Simulation summary

Task: estimate the rev-vdW-DF2 result for Cr<sub>2</sub>Ni<sub>5</sub>Pt (I4/mmm, tetragonal) (remark: doubtful: it includes the strain energy of another functional's geometry).
Answer: E<sub>f</sub> -0.04 eV/atom

Task: estimate the PBEsol+D3(BJ) result for TeO3 (R-3c).
Answer: frequency of the lowest Γ-point optical mode (negative values denote imaginary frequencies) 199.4 cm⁻¹, mean electronic dielectric constant ε<sub>∞</sub> 5.222 and zero-frequency electronic refractive index (directional average) 2.285

Q: What does optB88-vdW give for InAl3N3P (Pm) (remark: doubtful: it includes the strain energy of another functional's geometry)?
A: The E<sub>f</sub> is -0.99 eV/atom.

Task: estimate the DFT-LDA result for GaSiTe<sub>3</sub> (C2/m, monoclinic) (remark: doubtful: it includes the strain energy of another functional's geometry).
Answer: E<sub>f</sub> -0.11 eV/atom

Q: What does rVV10 give for F (elemental fluorine) (R-3m, rhombohedral) (external pressure of 2 GPa) (remark: without LO-TO splitting)?
A: The highest optical phonon frequency at Γ is 895 cm⁻¹.

Q: What does AM05 give for Mg<sub>4</sub>HgSe<sub>2</sub>Te<sub>3</sub> (Imm2, orthorhombic)?
A: The directional harmonic mean hole mass ⟨1/m<sub>h</sub>*⟩⁻¹ is 0.413 m0.

Task: estimate the rVV10 result for HfPt<sub>2</sub>Se<sub>6</sub> (R-3, rhombohedral).
Answer: bulk modulus B 37 GPa

Task: estimate the GGA-PBEsol result for FeNiAl<sub>2</sub> (P4/mmm, tetragonal).
Answer: DOS near E<sub>F</sub> (about ±0.2 eV) 0.564 states/eV per atom and average electron speed at the Fermi level 3.062 10⁵ m/s

Q: What does GGA-PBEsol give for CePdP (P63/mmc)?
A: The magnetic moment per atom is 0.31 μB per atom.

Task: estimate the rVV10 result for ThOHI (R-3m, rhombohedral) (remark: doubtful: two programs disagree under rVV10).
Answer: conduction-band effective mass 1.91 m0

Q: What does BEEF-vdW give for La2In3Sn (Cm)?
A: The calculated E<sub>gap</sub> is 0.00 eV.

Q: What does rVV10 give for Ti<sub>2</sub>Sn<sub>3</sub>S<sub>7</sub>Se<sub>3</sub> (P3m1, trigonal) (+1.5% strain applied along the [11-20] axis) (remark: doubtful: the cells may differ in a second way, such as a distortion that only some of them made, so their differences needn't come from the stated change)?
A: The E<sub>strain</sub> is 1.515 meV per atom.

Task: estimate the TM result for Ti<sub>3</sub>Rh<sub>2</sub>Ag (P4/mmm, tetragonal) (remark: doubtful).
Answer: DOS near E<sub>F</sub> (about ±0.2 eV) 1.036 states/eV per atom

Task: estimate the r2SCAN meta-GGA result for PbV<sub>2</sub>O<sub>6</sub> (lead(II) metavanadate) (P-31m, trigonal).
Answer: ρ 5.913 g/cm3, nearest-neighbor distance averaged over all atoms 1.938 Å, a-axis length 4.978 Å, c lattice constant 5.300 Å and ⟨d<sub>NN</sub>⟩ (V site, 6-fold coordination) 1.865 Å
When PbV2O6 (Pnma) is measured, the density is 5.88 g/cm³.

Task: estimate the PET-OMAD-S (machine-learned potential) result for P4Te3 (R-3m).
Answer: VRH shear modulus G 25.18 GPa, Young's modulus (Voigt–Reuss–Hill average) 66.87 GPa, elastic constant C<sub>11</sub> 109.5 GPa, elastic constant C<sub>12</sub> 47.89 GPa, elastic constant C<sub>13</sub> 54.09 GPa and elastic constant C<sub>33</sub> 67.65 GPa

Task: estimate the GGA-PBEsol result for InGa<sub>2</sub>B<sub>2</sub>Sb<sub>5</sub> (R3m, rhombohedral).
Answer: frequency of the lowest Γ-point optical mode (negative values denote imaginary frequencies) 28.98 cm⁻¹

Q: What does BLYP give for In<sub>2</sub>GaAlN<sub>4</sub> (R3m, rhombohedral)?
A: The calculated E<sub>gap</sub> is 0.62 eV.

Q: What does GGA-PBEsol give for SrCaZnTe3 (Cmcm)?
A: The directional harmonic mean hole mass ⟨1/m<sub>h</sub>*⟩⁻¹ is 0.340 m0 and the frequency of the highest optical mode at Γ in the computed cell is 202.3 cm⁻¹.

Q: What does AM05 give for D022 Pd<sub>3</sub>In?
A: The DOS near E<sub>F</sub> (about ±0.2 eV) is 0.433 states/eV per atom and the average electron speed at the Fermi level is 6.086 10⁵ m/s.

Task: estimate the GGA-PBEsol result for RbNaZn2Sb2 (P-3m1) (remark: without LO-TO splitting).
Answer: highest optical phonon frequency at Γ 210 cm⁻¹

Task: estimate the r2SCAN meta-GGA result for MgPtPdGe (Pmmm).
Answer: volume per atom 15.2 Å³/atom

Task: estimate the BEEF-vdW result for InAl<sub>3</sub>Sb<sub>4</sub> (Amm2, orthorhombic).
Answer: calculated direct band gap 0.628 eV

Task: estimate the GGA-PBEsol result for MgLaZn<sub>2</sub>In (I-4m2, tetragonal) (remark: without LO-TO splitting).
Answer: highest optical phonon frequency at Γ 239 cm⁻¹

Task: estimate the r2SCAN meta-GGA result for Cd<sub>2</sub>SnS<sub>2</sub>Te (P3m1, trigonal).
Answer: ρ 6.139 g/cm3, nearest-neighbor distance averaged over all atoms 2.819 Å, a-axis length 4.087 Å, c lattice constant 10.01 Å and ⟨d<sub>NN</sub>⟩ (Cd site, 6-fold coordination) 2.842 Å

Task: estimate the rVV10 result for SnPbGe<sub>2</sub>Te<sub>6</sub> (P312, trigonal) (biaxial ε<sub>∥</sub> = +0.5%, (0001) plane) (remark: without LO-TO splitting).
Answer: highest optical phonon frequency at Γ 245 cm⁻¹

Q: What does WC give for SrZnAg (P-6m2) (on the lattice of SrAuAg) (remark: doubtful)?
A: The average electron speed at the Fermi level is 5.754 10⁵ m/s.

Q: What does PET-OMat-S (machine-learned potential) give for α-elemental tin (biaxial ε<sub>∥</sub> = -1%, (110) plane)?
A: The volume per atom is 36.4 Å³/atom.
In the lab, unstrained Sn (Fd-3m) shows a volume of 34.19 Å³/atom (diffraction).

Task: estimate the GGA-PBEsol result for NbRuPt<sub>2</sub> (P4/mmm, tetragonal).
Answer: intrinsic resistivity at 300 K 16.3 uOhm cm

Task: estimate the r2SCAN meta-GGA result for RuCu<sub>2</sub>Al<sub>4</sub> (I4/mmm, tetragonal).
Answer: phonon-induced electrical resistivity parallel to the basal plane at room temperature 30.23 uOhm cm, c-axis ρ<sub>e</sub>-ph at room temperature 26.42 uOhm cm, EPC constant λ 0.621 and conduction-electron mean free path at room temperature 4.660 nm

Task: estimate the HSE06+BSE result for MgCN<sub>2</sub> (magnesium carbodiimide) (P6<sub>3</sub>/mmc, hexagonal) (-3.6% strain applied along the [1-100] axis).
Answer: binding energy E<sub>bind</sub> of the lowest momentum-direct exciton 1.167 eV and index of refraction at 589 nm (excitons included) 1.933

Q: What does r2SCAN+rVV10 give for Mg<sub>2</sub>NiN<sub>2</sub> (Fmmm, orthorhombic)?
A: The E<sub>f</sub> is -0.58 eV/atom.

Task: estimate the PET-OMat-S (machine-learned potential) result for SnRuGe (F-43m, cubic).
Answer: frequency of the lowest Γ-point optical mode (negative values denote imaginary frequencies) 126.8 cm⁻¹